First-principles data

formula & symmetry & system & functional & remark & result & lab value \\
\hline
trigonal NbReS3Te & P3m1 & - & PBE+D3(BJ) & - & D(E) averaged from about 0.2 eV below to about 0.2 eV above EF 0.605 states/eV per atom & - \\
trigonal GaAlN2 & P3m1 & - & PBE0 & - & calculated band-gap energy 4.87 eV & - \\
rhombohedral HgAlO2 & R-3m & - & CHGNet 0.3.0 (machine-learned potential) & - & volume per atom 11.8 Å³ per atom & - \\
cubic perovskite ScLaO3 & Pm-3m & - & SevenNet-0 (machine-learned potential) & - & volume per atom 13.6 Å³ per atom & ScLaO3 (Pnma): volume = 13.31 Å³/atom (diffraction) \\
tetragonal Sn2Ge2Se3Te & P4/mmm & at 1 GPa & DFT (LDA) & - & calculated band-gap energy 0.00 eV & - \\
orthorhombic Pb3Ge5 & C222 & - & DFT (r2SCAN) & - & D(E) averaged from about 0.2 eV below to about 0.2 eV above EF 0.454 states/eV per atom & - \\
tetragonal NbZrAlN3 & I4mm & on the lattice of NbZrCrN3 & DFT-PBE & - & average nearest-neighbor distance ⟨dNN⟩ 2.087 Å; average distance from the Al site to its 6 nearest neighbors 2.139 Å & - \\
zinc-blende ZnTe & - & -0.8% uniaxial strain along [001] & RPBE & - & volume per atom 30.5 Å³ per atom & unstrained ZnTe (F-43m): volume = 28.22 Å³/atom (diffraction) \\
cubic MgAgZn2 & Fm-3m & - & DFT (r2SCAN) & - & D(E) averaged from about 0.2 eV below to about 0.2 eV above EF 0.222 states/eV per atom; mean Fermi velocity ⟨vF⟩ 13.37 10⁵ m/s & - \\
InB3Sb4 & P-43m & - & RPBE+D3 & - & bulk modulus 75 GPa & - \\
tetragonal MnN & I-4m2 & -0.75% biaxial strain in the (001) plane & PET-OMat-S (machine-learned potential) & - & volume per atom 9.9 Å³ per atom & - \\
orthorhombic AuSn8Sb & C222 & +1.5% biaxial strain in the (001) plane & AM05 & - & D(E) averaged from about 0.2 eV below to about 0.2 eV above EF 0.468 states/eV per atom & - \\
rhombohedral GaBN2 & R3m & - & DFT (LDA) & - & bulk modulus 255 GPa & - \\
tetragonal LiBPbO4 & I-4 & - & HSEsol & - & calculated band-gap energy 2.87 eV & - \\
Ti2Ga3 & P4/m & - & DFT-PBE & - & volume per atom 15.9 Å³ per atom & volume = 15.84 Å³/atom (diffraction) \\
trigonal Cd4SSe3 & P3m1 & - & DFT-PBEsol & - & enthalpy of formation -0.58 eV atom⁻¹ & - \\
tetragonal ZnSnO2 & P4mm & - & PBE+D3 & doubtful: it includes the strain energy of another functional's geometry & enthalpy of formation -1.14 eV atom⁻¹ & - \\
hexagonal HfNi2Sb & P63/mmc & +1.5% biaxial strain in the (11-20) plane & DFT-PBE & - & calculated band-gap energy 0.00 eV & - \\
PbSnCl4 & - & isolated sheet, +4% uniaxial strain along a shortest lattice vector & HSE06@PBE & doubtful: the step to a band edge, which was taken from another method's bands, may not hold here & calculated band-gap energy 3.24 eV & - \\
monoclinic MoSeS & C2/m & +2% biaxial strain in the (100) plane & SevenNet-0+D3(BJ) (machine-learned potential) & - & volume per atom 19.3 Å³ per atom & - \\
CuPt-ordered GaAlAs2 & - & - & GFN1-xTB (tight binding) & without LO-TO splitting & highest-frequency Γ mode without LO–TO splitting 322 cm-1 & - \\
cubic Na3InF6 & Fm-3m & - & DFT-PBEsol & - & calculated Eg^dir 4.850 eV & - \\
rhombohedral Zn3GeO4 & R3m & - & rVV10 & - & enthalpy of formation -1.39 eV atom⁻¹ & - \\
monoclinic WMo5 & P2/m & - & PET-OMat-S (machine-learned potential) & - & volume per atom 15.9 Å³ per atom & - \\
hexagonal InSe & P63/mmc & started as wurtzite & PBE+D3(BJ) & - & mass density 5.286 g/cm³; average nearest-neighbor distance ⟨dNN⟩ 2.855 Å; a-axis length 4.945 Å; unit-cell parameter c 5.748 Å; closest interatomic contact involving indium 2.855 Å & InSe (phase not stated): density = 5.55 g/cm³ \\
SrCaSn2O6 & P4/mmm & - & rigid-ion Morse (force field) & - & minimum optical phonon frequency ω_min at the Γ point (imaginary modes negative) -36.22 cm-1 & - \\
hexagonal Co4TiGe & P-6m2 & - & DFT (LDA) & - & D(E) averaged from about 0.2 eV below to about 0.2 eV above EF 1.040 states/eV per atom & - \\
wurtzite ZnO & P63mc & +2% uniaxial strain along [11-20], other dimensions held & Tersoff (force field) & - & minimum optical phonon frequency ω_min at the Γ point (imaginary modes negative) 136.8 cm-1 & - \\
tetragonal Ru2Co2Cu3Al7 & P4mm & at 12 GPa & DFT-PBE & - & a-axis length 2.904 Å; unit-cell parameter c 20.10 Å; mass density 6.853 g/cm³; average nearest-neighbor distance ⟨dNN⟩ 2.485 Å; minimum first-shell distance around Al 2.419 Å; longest center-to-vertex distance in the Al coordination polyhedron 2.948 Å & - \\
post-perovskite MgGeO3 & - & - & DFT-PBEsol & - & enthalpy of formation -2.15 eV atom⁻¹ & MgGeO3 (phase not stated): formation enthalpy = -1208.3 kJ/mol (298 K) \\
WSe3 & P4/ncc & - & PBE+D3(BJ) & - & hole effective mass (harmonic mean over directions) 0.575 m_e & - \\
cubic W3Al & Pm-3n & - & PET-OMat-S (machine-learned potential) & - & volume per atom 15.7 Å³ per atom & - \\